First-principles data

| Formula | Symmetry | experimental value | Theory | Remark | Result |
|---|---|---|---|---|---|
| TlAgHgCl<sub>5</sub> | No. 15 | - | r2SCAN+rVV10 | - | mean Bader effective charge Q<sub>B</sub> of Tl 0.78 e; mean Bader effective charge Q<sub>B</sub> of Ag 0.85 e; mean Bader effective charge Q<sub>B</sub> of Hg 0.90 e; mean Bader effective charge Q<sub>B</sub> of Cl -0.51 e |
| ScTiCoIr | No. 216 | - | DFT (r2SCAN) | - | Bader volume averaged over Sc sites 9.5 Å^3; Bader volume averaged over Ti sites 9.9 Å^3; Bader volume averaged over Co sites 15.8 Å^3; Bader volume averaged over Ir sites 25.5 Å^3 |
| Zr<sub>3</sub>Ir<sub>2</sub>Zn | No. 123 | - | DFT (r2SCAN) | - | imaginary part of the interband dielectric function at 3 eV 11; imaginary part of the interband dielectric function at 5 eV 12 |
| ZrCu6In6 | Immm | - | DFT (r2SCAN) | - | Bader volume averaged over Zr sites 17.1 Å^3; Bader volume averaged over Cu sites 14.1 Å^3; Bader volume averaged over In sites 19.8 Å^3 |
| BaSiAs2 | I-42d | - | r2SCAN+rVV10 | - | bandgap pressure coefficient α<sub>P</sub> -103 meV/GPa; calculated band gap volume deformation potential 4.88 eV; calculated V(∂E<sub>g</sub>^dir/∂V) 4.88 eV; bulk modulus of elasticity 47.3 GPa |
| C<sub>11</sub>H<sub>15</sub>N<sub>3</sub>O<sub>3</sub> | No. 4 | - | r2SCAN+rVV10 | - | nearest-neighbour bond length d(C–H) 1.08 Å; nearest-neighbour bond length d(C–O) 1.24 Å; nearest-neighbour bond length d(O–N) 1.24 Å; nearest-neighbour bond length d(C–N) 1.34 Å; smallest carbon–carbon separation d<sub>min</sub> 1.37 Å |
| K<sub>2</sub>BaPbBi<sub>2</sub> | No. 26 | - | r2SCAN+rVV10 | - | elastic stiffness constant C<sub>44</sub> 9.4 GPa; elastic stiffness constant C<sub>55</sub> 13.8 GPa; elastic stiffness constant C<sub>66</sub> 7.8 GPa |
| InO(OH) | No. 31 | optical gap = 3.7 eV (at an unstated temperature, by diffuse reflectance, on a powder) | DFT (r2SCAN) | - | non-SOC r2SCAN band gap 2.55 eV |
| BaZnBe<sub>2</sub>(BO<sub>3</sub>)<sub>2</sub>F<sub>2</sub> | No. 147 | - | DFT (r2SCAN) | - | per-atom electron population of the occupied Ba(5p) states 5.9; occupied Ba 5p band center relative to the valence band maximum -10.24 eV; per-atom electron population of the occupied Zn(3d) states 10; occupied Zn 3d band center relative to the valence band maximum -3.56 eV; per-atom electron population of the occupied B(2p) states 1.1; occupied B 2p band center relative to the valence band maximum -4.46 eV |
| NiPd<sub>14</sub>Sb | No. 38 | - | DFT (r2SCAN) | - | D(E<sub>F</sub>) with spin-orbit interaction 1.11 per eV per atom |
| YCrO<sub>4</sub>F | No. 12 | - | DFT (r2SCAN) | - | mean Bader effective charge Q<sub>B</sub> of Y 2.36 e; mean Bader effective charge Q<sub>B</sub> of Cr 2.23 e; mean Bader effective charge Q<sub>B</sub> of O -0.95 e; mean Bader effective charge Q<sub>B</sub> of F -0.79 e |
| Rb<sub>2</sub>NaNpSe<sub>4</sub> | No. 10 | - | r2SCAN+rVV10 | - | mean Bader effective charge Q<sub>B</sub> of Rb 0.79 e; mean Bader effective charge Q<sub>B</sub> of Na 0.86 e; mean Bader effective charge Q<sub>B</sub> of Np 1.89 e; mean Bader effective charge Q<sub>B</sub> of Se -1.08 e |
| RuTa<sub>2</sub>(P<sub>2</sub>O<sub>7</sub>)<sub>3</sub> | No. 14 | - | DFT (r2SCAN) | - | calculated VBM–CBM gap 0.43 eV |
| HfCoB<sub>4</sub> | No. 65 | - | DFT (r2SCAN) | - | D(E<sub>F</sub>) with spin-orbit interaction 0.33 per eV per atom; cohesive energy with SOC 6.51 eV/atom |
| In<sub>12</sub>Bi<sub>3</sub>Sb | No. 123 | - | r2SCAN+rVV10 | - | unscreened intraband plasma energy 7.31 eV; minimum Drude plasma frequency over polarization directions 6.48 eV; lowest plasmon energy 11.34 eV; LSPR quality factor −ε′/ε″ (λ = 633 nm) 1.5; opaque-surface solar absorptance α<sub>sol</sub> 17 %; daylight transmission at 10 nm thickness 15 % |
| Na<sub>2</sub>TiF<sub>6</sub> | No. 150 | - | DFT (r2SCAN) | - | Pugh ratio (K/G) 2.49; P-wave velocity V<sub>P</sub> 4.38 km s⁻¹; v<sub>t</sub> 2.24 km s⁻¹; mean acoustic wave velocity 2.51 km s⁻¹; Debye temperature 312 K; minimum lattice thermal conductivity κ<sub>min</sub> 0.86 W m⁻¹ K⁻¹ |
| Sc2ZrRh3Ge3 | Amm2 | - | DFT (r2SCAN) | - | mean Bader effective charge Q<sub>B</sub> of Sc 1.60 e; mean Bader effective charge Q<sub>B</sub> of Zr 1.65 e; mean Bader effective charge Q<sub>B</sub> of Rh -0.89 e; mean Bader effective charge Q<sub>B</sub> of Ge -0.73 e |
| BiSb<sub>3</sub>O<sub>9</sub> | No. 11 | - | DFT (r2SCAN) | - | per-atom electron population of the occupied Sb(5p) states 1.1; occupied Sb 5p band center relative to the valence band maximum -5.05 eV; per-atom electron population of the occupied O(2p) states 5.0; occupied O 2p band center relative to the valence band maximum -2.70 eV |
| Rb<sub>2</sub>NbI<sub>4</sub>Cl<sub>2</sub> | No. 12 | - | r2SCAN+rVV10 | - | Bader volume averaged over Rb sites 29.3 Å^3; Bader volume averaged over Nb sites 14.2 Å^3; Bader volume averaged over I sites 46.8 Å^3; Bader volume averaged over Cl sites 31.3 Å^3 |
| Eu3Rh8B6 | Fmmm | - | DFT (r2SCAN) | metallic, and in good metals electrons carry most of the heat | Pugh ratio (K/G) 1.90; P-wave velocity V<sub>P</sub> 5.72 km s⁻¹; v<sub>t</sub> 3.18 km s⁻¹; mean acoustic wave velocity 3.54 km s⁻¹; Debye temperature 440 K; minimum lattice thermal conductivity κ<sub>min</sub> 1.2 W m⁻¹ K⁻¹ |
| Rb<sub>2</sub>AuVSe<sub>4</sub> | No. 70 | - | r2SCAN+rVV10 | - | E<sub>f</sub> -0.97 eV/atom |
| C<sub>9</sub>H<sub>10</sub>N<sub>2</sub>OS | No. 4 | - | r2SCAN+rVV10 shifted to the HSE06 gap | - | index of refraction along b at a wavelength of 589 nm 1.75; principal index of refraction at λ = 589 nm with vibration direction 29° from c 1.84; n(589 nm) at 44° from the a axis 1.94 |
| Ba<sub>2</sub>CuAu<sub>3</sub>Al<sub>4</sub> | No. 115 | - | DFT (r2SCAN) | - | hyperbolic bandwidth 0.00 eV; interband ε<sub>2</sub> averaged over 800–2500 nm 39 |
| tetragonal CeC2 | I4/mmm | - | DFT (r2SCAN) | - | DOS at the Fermi level 0.66 per eV per atom |